DFT results

When Mg2PdIn2 (I4/mmm) is calculated with r²SCAN+rVV10, the calculated bandgap energy is 0.0 eV.
Experiment gives CaAlSiN3 (orthorhombic, Cmc21) a band gap of 4.91 eV. We ran r2SCAN meta-GGA on CaAlSiN3 (Cm) and found that its calculated bandgap energy is 3.9 eV.
We ran DFT-LDA on NaLi2Ir (Fm-3m) and found that its calculated bandgap energy is 0.0 eV.
When Ba3GeO (Pnma) is measured, the optical gap is 0.58 eV (at an unstated temperature, by diffuse reflectance, on a polycrystal). We ran HSE06 hybrid DFT on Ba3GeO (Imma) and found that its calculated bandgap energy is 0.3 eV.
When SrCo2SiP (I4mm) is calculated with r²SCAN+rVV10, the calculated bandgap energy is 0.0 eV.
When HfSeS (P-3m1) is calculated with r²SCAN+D4, the calculated bandgap energy is 0.7 eV.
We ran r2SCAN meta-GGA on LiAl(SeO3)2 (P3) and found that its calculated bandgap energy is 5.4 eV.
When NaCaSb (P63/mmc) is calculated with GW (G₀W₀@r²SCAN), the calculated bandgap energy is 1.0 eV.